Simulation summary

compound  symmetry  functional  remark  result  measured
monoclinic Ag<sub>6</sub>Cs<sub>12</sub>F<sub>19</sub>  P2<sub>1</sub>/m  DFT-r2SCAN  the magnetic order is undecided  net magnetization 0.0 μ_B/atom  -
trigonal Be<sub>5</sub>Co<sub>9</sub>Ti<sub>4</sub>  P-3m1  DFT-r2SCAN  -  volumetric mass density 6.79 g/cm³; energy relative to the most stable decomposition products 22 meV per atom; cohesive energy per atom 4.77 eV/atom; electronic density of states at the Fermi level N(E<sub>F</sub>) 0.29 per eV per atom  -
orthorhombic AgCsTe  Cmcm  DD-r2SCANH with spin-orbit coupling  -  DD-r2SCANH minimum direct gap minus fundamental gap 0.36 eV  -
monoclinic VLaOSe<sub>2</sub>  C2/m  r2SCAN+rVV10  -  mean atomic volume 19 Å³ per atom  volume 19.20 Å³/atom (293 K, diffraction)